formula & space group & case & theory & remark & result & measured \\
\hline
IrCo$_{3}$ & Pm$\bar{3}$m & - & r2SCAN+SOC & - & calculated E$_{g}$ 0.00 eV & - \\
HfRhCoGa & F$\bar{4}$3m & - & PBEsol & - & volume per atom 14.4 Å³/atom & - \\
Sc$_{2}$TaNbO$_{8}$ & Pnc2 & at 12 GPa & r2SCAN & - & a-axis lattice constant 4.954 Å; cell parameter along the b axis 4.443 Å; c-axis lattice parameter 12.01 Å; density ρ 6.181 g/cm³; average nearest-neighbor distance 1.945 Å; smallest first-neighbour distance of oxygen 1.878 Å & - \\
RuCo$_{4}$Cu$_{3}$ & Pmmm & - & MACE-MPA-0 (machine-learned potential) & - & Hill shear modulus 81.77 GPa; Young's modulus (Voigt–Reuss–Hill average) 212.8 GPa; VRH Poisson's ratio 0.302; speed of sound (longitudinal, polycrystalline) 5.550 km s⁻¹; S-wave velocity of the polycrystalline material 2.958 km s⁻¹; θ$_{D}$ from the mean sound velocity 433.2 K & - \\
Nb$_{3}$AlN$_{2}$ & P6$_{3}$/mmc & under biaxial strain of -3% in the (0001) plane & r2SCAN+SOC & - & volume per atom 12.9 Å³/atom & - \\
UNi$_{2}$Si$_{2}$ & I4/mmm & - & SevenNet-l3i5 (machine-learned potential) & - & volume per atom 14.7 Å³/atom & volume = 15.01 Å³/atom (diffraction) \\
VAu$_{4}$ & C2/m & under biaxial strain of +2% in the (100) plane & LDA & - & DOS near E$_{F}$ (about ±0.4 eV) 0.804 states/eV per atom; maximum spin magnetic moment on a single atom 2.134 μB & unstrained VAu4 (I4/m): ordered moment = 1 μB (for V, pulsed-field magnetization) \\
La$_{4}$Zn$_{2}$In & R$\bar{3}$m & - & LDA & - & volume per atom 27.9 Å³/atom & - \\
Sc$_{5}$Ge$_{3}$ & P6$_{3}$/mcm & - & HSE06 & doubtful: the average over energy may be far from the value at the Fermi level itself, and can even change the other way & DOS near E$_{F}$ (about ±0.4 eV) 0.420 states/eV per atom & - \\
hexagonal FeGe & - & uniaxial [11$\bar{2}$0] strain of +1.6% & PBEsol & - & a-axis lattice constant 4.907 Å; c-axis lattice parameter 3.978 Å; density ρ 7.628 g/cm³; average nearest-neighbor distance 2.447 Å; smallest first-neighbour distance of germanium 2.444 Å; maximum distance from Ge to its first-shell neighbors 2.496 Å & unstrained FeGe (hexagonal B35 (CoSn type), P6/mmm): a = 5.002, c = 4.055 Å \\
C$_{6}$Cl$_{4}$O$_{6}$Ru$_{2}$ & C2/m & at 2 GPa & TASK & doubtful & m$_{h}$* (harmonic average over directions) 4.350 m_0 & - \\
GaAl$_{6}$P$_{7}$ & R3m & - & r2SCAN & - & m$_{h}$* (harmonic average over directions) 0.378 m_0 & - \\